C8H8BrNO2 (P2_1), 1 GPa; DD-RSH-CAM; calculated minimum direct band gap 5.189 eV
Cs4Au2BiP (Amm2); DFT-r2SCAN; hole eff. mass (directional harmonic avg.) 1.059 m₀
Mg2Ru2O7 (Fd-3m); SevenNet-0 (machine-learned potential) (remark: without LO-TO splitting); highest optical phonon frequency at Γ 689 1/cm
SiH4 (silane) (I-43m); HSE06+D3; calculated band gap 8.27 eV
NbPt2Co (P4/mmm); DFT (LDA); average volume per atom 13.9 Å3/atom
Cr2Hf2C3 (R3m), -1% (10-10) biaxial strain; DFT-r2SCAN; total energy per atom referenced to zero strain 3.020 meV per atom; average in-plane stress (tensile positive) -4.187 GPa
anticotunnite lithium oxide, ε_[001] = +1.5%, uniaxial; rigid-ion Morse (force field); average volume per atom 7.8 Å3/atom; vs measured: unstrained Li2O (Fm-3m): volume 8.22 Å³/atom (diffraction)
ICl3 (iodine trichloride) (P-1), 0.5 GPa; HSE06+D3; calculated band gap 2.82 eV
Ge2SnSiO8 (Pmmm), ε_[001] = -1%, uniaxial; DFT-PBEsol; calculated minimum direct band gap 1.570 eV
YSc4Pt5 (P4/mmm); MACE-MPA-0 (machine-learned potential); heat of formation -1.22 eV atom⁻¹
AgCu2Al4 (R-3m), 2 GPa; DFT-PBEsol; calculated band gap 0.00 eV
MgB2GeO6 (R-3), 2 GPa; DD-PBE0; calculated minimum direct band gap 8.243 eV; 50th-percentile optical transition energy 15.90 eV